Computed values

indium nitride (InN) [F-43m], (110) slab, 10.6 Å slab / HSE / calculated minimum direct band gap 1.149 eV; vs measured: bulk InN (zincblende, F-43m): band gap 0.61 eV (direct)
GaAlAs2 [P3m1], (11-20) slab, 8.0 Å slab / HSE06@PBE / calculated minimum direct band gap 2.327 eV
WSSe [R3m], nanosheet, number of layers: 3 / rVV10 / calculated minimum direct band gap 0.384 eV; vs measured: WSSe (alloy, P63/mmc): optical gap 1.77 eV (1 layer, micro-photoluminescence peak)
iridarsenite (iridium diarsenide) / GGA-PBE / calculated minimum direct band gap 1.013 eV
Na3AlGeSe [Ima2], (010) slab, 20.6 Å slab / GGA-PBEsol / calculated minimum direct band gap 0.654 eV
Y2GaAlN4 [Cm], (010) slab, 7.0 Å slab / GGA-PBEsol / calculated minimum direct band gap 1.589 eV
Sr2HfSnO6 [I4/m], (100) slab, 11.4 Å slab / revPBE / calculated minimum direct band gap 2.811 eV
indium monotelluride (InTe) [I4/mcm], (101) slab, 10.8 Å slab / HSEsol (remark: doubtful: the gap is so narrow that the bands may be crossed or inverted) / calculated minimum direct band gap 0.752 eV; vs measured: bulk InTe (tetragonal TlSe-type, I4/mcm): band gap 0.4 eV (77 K, scanning tunnelling spectroscopy)
Mg2Ge, (111) film, about 11 Å thick / GGA-PBEsol / calculated minimum direct band gap 0.786 eV
CdZnTe2 [Cm], (010) slab, 11.1 Å slab / HSE06@PBE / calculated minimum direct band gap 2.167 eV
InGa2P2As [Imm2], (010) slab, 4.0 Å slab / GGA-PBEsol / calculated minimum direct band gap 1.177 eV
BiSb3Se3Te3 [Cm] / PBE0@PBE / calculated minimum direct band gap 0.783 eV
SrCdGeTe4, (100) slab, thickness: approx. 13 Å, indexing: ordered cell, substitution: Se for outermost Te / r²SCAN / calculated minimum direct band gap 0.970 eV
Mg2AsCl [R3m], (11-20) slab, 6.5 Å slab / PBE+D3 / calculated minimum direct band gap 0.641 eV
gold(III) oxide (Au2O3) [Fdd2], (010) slab, 12.8 Å slab / r2SCAN+D4 / calculated minimum direct band gap 0.494 eV
Cd4HgTe5 [Imm2], (100) slab, 4.6 Å slab / GGA-PBEsol / calculated minimum direct band gap 1.789 eV; vs measured: bulk Cd4HgTe5 (alloy, F-43m): band gap 1.05 eV (300 K, optical transmission)
zinc-blende CdSe [F-43m], (110) surface, 6.5 Å film / HSE06@PBE / calculated minimum direct band gap 2.223 eV; vs measured: bulk CdSe (sphalerite, F-43m): band gap 1.7 eV (300 K, direct)
diamond (carbon), (110) slab, 5.1 Å layer with hydrogen surface passivation / PBE0@PBE / calculated minimum direct band gap 3.871 eV; vs measured: bulk C (diamond, Fd-3m): smallest direct gap 7.12 eV (natural diamond, onset of direct absorption, optical absorption)
MgZnSSe [R3m], (11-20) surface, 8.0 Å film / PBE+D3(BJ) / calculated minimum direct band gap 2.746 eV
zincblende silicon carbide, (110) slab, 9.2 Å layer with hydrogen surface passivation / PBE0@PBE / calculated minimum direct band gap 3.611 eV; vs measured: bulk SiC (3C, F-43m): smallest direct gap 6.0 eV (298 K)
TiC [P63/mmc], (0001) surface, 4.3 Å film / GGA-PBE / calculated minimum direct band gap 1.014 eV
GaAlN2 [Cm], (010) slab, 6.3 Å slab / r²SCAN / calculated minimum direct band gap 2.661 eV
sinoite (disilicon dinitride oxide), (010) slab, 8.3 Å slab / HSE06@PBE / calculated minimum direct band gap 4.590 eV
calcium hydride (CaH2) [Fm-3m], (110) slab, 17.1 Å slab / LDA (remark: doubtful: the gap is so narrow that the bands may be crossed or inverted) / calculated minimum direct band gap 0.068 eV